At the PBEsol level, Si_N (site 3 of 3) in Sc₅InN₆ (P3̄m1) (1 in 18) shows a substitution energy E_sub of 6.52 eV. According to LDA, a GaAlO₃(0001) slab (R3̄) (8.9 Å film) has an electron affinity of 3.53 eV. At the PBEsol level, YErNi₂Sb₂ (P4̄m2) shows a crystal density of 8.328 g/cm³, a mean nearest-neighbour distance of 2.713 Å, an average distance from Er to its 4 nearest neighbors of 2.712 Å and an average distance from Y to its 4 nearest neighbors of 2.715 Å. At the MACE-MPA-0 (machine-learned potential) level, a freestanding sheet of BiSbSeS₂ shows a mixing energy relative to isostructural BiSbS₃ and BiSbSe₃ sheets of -0.113 meV/atom. At the PBEsol level, the (010) surface of CaSb₂ (calcium diantimonide) (P2₁/m) (10.7 Å film) shows a vacuum work function of 4.05 eV. At the PBE level, InAlAsSb (R3m) shows a lattice parameter a of 4.396 Å, a cell parameter along the c axis of 21.43 Å, a crystal density of 4.701 g/cm³, a mean nearest-neighbour distance of 2.585 Å and an average distance from As to its 4 nearest neighbors of 2.638 Å. In experiments on Ba3NiTa2O9 (P-3m1), a = 5.755, c = 7.075 Å (diffraction). At the PBEsol level, Ba₃NiTa₂O₉ (barium nickel tantalate) (P3̄m1) shows a lattice parameter a of 5.717 Å and a cell parameter along the c axis of 7.038 Å. At the SevenNet-0 (machine-learned potential) level, Mg₂Zn₃S₃Se₂ (R3m) shows a Voigt–Reuss–Hill shear modulus of 23.60 GPa, a Young's modulus (Voigt–Reuss–Hill average) of 62.48 GPa, a single-crystal elastic constant C11 of 92.25 GPa, a single-crystal elastic constant C12 of 45.38 GPa, a single-crystal elastic constant C13 of 37.50 GPa and a single-crystal elastic constant C33 of 107.0 GPa. According to LDA, the (010) surface of PtPdSi2 (Pmn21) (5.5 Å film) has a DOS within ~0.2 eV of EF of 0.656 states/eV per atom. According to PBEsol, a LaAu(110) slab (Pm3̄m) (5.3 Å film) has a vacuum work function of 2.80 eV. At the PBEsol level, SrCaMoWO₈ (I4̄) (remark: doubtful) shows an electron effective mass m* of 2.86 m₀. According to PBE+SOC, a Cs₂BrI(110) slab (P4/mmm) (12.4 Å film) has an IP of 4.86 eV. According to PBEsol, a Co₃Pd₄(100) slab (C2/m) (10.5 Å film) has a vacuum work function of 4.70 eV. At the PET-MAD-S 1.6 (machine-learned potential) level, Al2Ga2Sb3Bi (Pmm2) shows an aggregate shear-wave velocity VS of 2.236 km/s and a θD from the mean sound velocity of 238.4 K. According to PET-OMat-S (machine-learned potential), a MoRuP(101̄0) slab (P6̄2m) (10.5 Å film) has a surface energy γ of 2.48 J/m2. At the PET-OMAD-S (machine-learned potential) level, In₅As₃Sb₂ (I4̄m2) shows an atomic volume of 30.7 Å3/atom. According to PET-OMat-S+D3(BJ) (machine-learned potential), Bi₃SbTe₆ (Cm) has an atomic volume of 33.4 Å3/atom. At the PBE level, a ZnPb(110) slab (Pm3̄m) (12.9 Å film) shows a mean nearest-neighbour distance of 3.105 Å, a separation of the film's two opposite outermost atomic planes of 10.15 Å and a min. internuclear distance of 3.072 Å. According to r²SCAN+D3(BJ), WSeTe (P-3m1) (remark: doubtful: the gap is so narrow that the bands may be inverted) has an electron effective mass m* of 0.70 m₀. According to LDA, a sheet of LaYO2I2 (Imma) (2 layers) has an IP of 6.54 eV. At the PBEsol level, a HfTi(010) slab (Cm) (9.2 Å film) shows a vacuum work function of 3.29 eV. According to revPBE, Ca2CuO3 (Immm) (remark: doubtful: it includes the strain energy of another functional's geometry) has a formation energy from the elements of -2.10 eV/atom. At the r2SCAN level, a Li₂HfN₂(101̄1) slab (P3̄m1) (10.0 Å film) (remark: doubtful: it includes the strain energy of another functional's geometry) shows a surface energy γ of 2.45 J/m2. At the vdW-DF-cx level, Be₆MnFeCo₂Zn₆ (I4̄2m) shows a net magnetization of 0.24 μB per atom. According to PBEsol, Li₃TlTe₃ (Pm3̄m) has a formation energy from the elements of -0.49 eV/atom. Experiment gives WTe2 (Pmn21) a work function of 4.9 eV ((001) face, laser ARPES). At the rev-vdW-DF2 level, a freestanding sheet of orthorhombic tungsten ditelluride (2 layers) shows a vacuum work function of 4.65 eV. According to MACE-MPA-0+D3(BJ) (machine-learned potential), CdZnSe₂ (R3m) has an atomic volume of 25.7 Å3/atom. As measured, GaP (P63mc) has a band gap of 2.19 eV (nanostructure, film, 10 K, photoluminescence excitation). According to PBE, a wurtzite gallium phosphide(101̄0) slab (13.3 Å film) has a calculated band gap of 1.36 eV. According to LDA, a neutral Sn vacancy in SnTe (R-3m) (under +0.75% of biaxial strain in the (0001) plane, 32-atom cell) has a calculated occupied-unoccupied gap of 0.000 eV. According to PBEsol, LiCuClBr (P3m1) has a wavenumber of the lowest-lying optical phonon at the Brillouin zone centre (negative if imaginary) of 37.32 cm-1. According to WC, Au_Cu in CoCuO₄ (Cmmm) (1 in 4) has a DOS within ~0.4 eV of EF of 0.681 states/eV per atom, a spin polarization around the Fermi energy of -24.54 %, a M_tot per cell of 7.499 Bohr magnetons and a maximum site-projected spin moment of 0.892 Bohr magnetons. At the PBEsol level, neutral Cs_Rb in Cs₂RbI₃ (I4/mmm) (30-atom cell, from the pure elements) shows a formation enthalpy of -0.15 eV.